Computed values

Crystal & Space group & Case & Theory & Result & measured \\
\hline
Zn6WTeN8 & #6 & uniaxial [001] strain of -2.4% & PBEsol & longest N–neighbour distance in the first coordination sphere 2.046 angstrom; average lateral strain 0.728 % & - \\
Ruddlesden-Popper Sr2TiO4 & - & - & PBE & atomic volume 13.9 Å3/atom & volume = 13.58 Å³/atom (diffraction) \\